Y5AgSe8 [I-4]; vdW-DF2 (remark: doubtful); hole effective mass m_h* harmonically averaged over directions 1.520 mₑ
ReF6 [R-3], pressure: 1 GPa; r²SCAN+D3(BJ); length of lattice vector a 4.906 Å; lattice parameter c 13.20 Å; ρ_calc 5.434 g/cm³; mean nearest-neighbour distance 1.836 Å; distance from rhenium to the closest atom in its first coordination shell 1.836 Å; maximum first-shell bond length around rhenium 1.836 Å; vs measured: ReF6 (cubic, Im-3m) at ambient pressure: density 4.06 g/cm³
Pt2NiSn [P4/mmm]; PBEsol; formation enthalpy -0.38 eV atom⁻¹
MgSc2Ir [P4/mmm], biaxial ε_∥ = +1%, (110) plane; HSE12s; N(E) within ~0.2 eV of E_F 0.341 states/eV per atom; mean Fermi velocity ⟨v_F⟩ 6.873 10⁵ m/s
Al3Te2 [R-3m]; PBEsol; C33 94.80 GPa; C44 37.16 GPa; Poisson's ratio (Voigt–Reuss–Hill average) 0.294; polycrystalline longitudinal elastic wave velocity v_l 4.369 km s⁻¹; polycrystalline shear wave velocity 2.361 km s⁻¹; elastic-constant Debye temperature T_D 273.5 K
In4P2BiSb [Pmm2], uniaxial [100] strain of -1.5%; AM05 (remark: doubtful: the k-mesh, or the interpolation on it, may be too coarse); energy relative to the unstrained structure 1.415 meV/atom; σ (uniaxial, tension positive) -0.903 GPa
WTe2 [P-6m2], biaxial ε_∥ = -1%, (0001) plane; r²SCAN+rVV10; hole effective mass m_h* harmonically averaged over directions 0.612 mₑ; energy relative to the unstrained structure 2.597 meV/atom; average of the two in-plane principal stresses (tension taken as positive) -1.576 GPa
Sr3Ni2O5 [Cmmm]; r2SCAN; formation enthalpy -2.19 eV atom⁻¹
TiMn2Ga5 [I4/mmm]; PET-OMat-S (machine-learned potential); formation enthalpy -0.25 eV atom⁻¹
Na2AuCoO4 [Pm], +1% biaxial strain in the (100) plane; CHGNet 0.3.0 (machine-learned potential); volume per atom 14.9 Å³/atom
Zr3AlO [Cmcm]; LDA; N(E) within ~0.2 eV of E_F 0.580 states/eV per atom
CsBrI6 [R-3m]; r2SCAN; volume per atom 49.7 Å³/atom
Pb3SnS3Se [R3m]; PBEsol; volume per atom 25.8 Å³/atom
ordered NiGe0.5Si0.5 [P4/nmm], biaxial ε_∥ = -3%, (001) plane; PBEsol; volume per atom 11.6 Å³/atom
Sc5Pt4In [P4/mmm]; PBEsol; volume per atom 18.2 Å³/atom
NaMgBiI6 [P312]; PBEsol; volume per atom 38.6 Å³/atom
IrCo3Ni [Imm2]; PBEsol; length of lattice vector a 2.553 Å; lattice parameter b 3.507 Å; lattice parameter c 12.48 Å; ρ_calc 12.71 g/cm³; mean nearest-neighbour distance 2.424 Å
HfTiVN4 [Cmc21]; r²SCAN+SOC; volume per atom 10.0 Å³/atom
Ta6FeP2 [P-62m]; PBEsol+DMFT; calculated E_gap 0.00 eV
ScInTe3 [Cmc21]; r²SCAN+D3(BJ); volume per atom 33.1 Å³/atom
C7H8N2O2 [P-1]; rVV10 (remark: doubtful); lattice parameter b 8.970 Å; lattice parameter c 10.18 Å; vs measured: a = 4.462, b = 9.275, c = 10.541 Å (single crystal, 223 K, single-crystal X-ray diffraction, on the paper's own axes)
MnGe3SSe3 [Cm]; PBEsol (remark: not the ground state); magnetic moment per atom 0.62 Bohr magnetons per atom
Ti3Sn [Pm-3m], biaxial ε_∥ = -1.2%, (110) plane; WC (remark: doubtful); mean Fermi velocity ⟨v_F⟩ 1.863 10⁵ m/s
Ti4Nb4Mo4CoCu3 [P-43m]; r2SCAN; N(E) within ~0.4 eV of E_F 0.788 states/eV per atom; spin polarization near E_F 6.01 %; highest spin moment of any atom 1.478 Bohr magnetons
Rh5Pt [Cmmm]; SevenNet-0 (machine-learned potential); bulk elastic modulus 261 GPa
FeIn2S4 [I-4]; r2SCAN; magnetic moment per atom 0.57 Bohr magnetons per atom
Fe2Al [P-3m1]; LDA; magnetic moment per atom 1.23 Bohr magnetons per atom
Ba2AgLiTe2F2 [P-4m2]; PBEsol; electron effective mass 0.30 mₑ
BaFeSeO6 [P312]; HSE06; volume per atom 13.4 Å³/atom
C4Cl6 [C2/m], pressure: 6 GPa; rVV10; hole effective mass m_h* harmonically averaged over directions 1.058 mₑ
FeCoMn [Pnma], uniaxial [010] strain of +1%; PBEsol; volume per atom 10.0 Å³/atom
Co3Pt [I4/mmm], -4.5% strain along the [001] axis, no transverse cell relaxation; PBEsol+DMFT; calculated E_gap 0.00 eV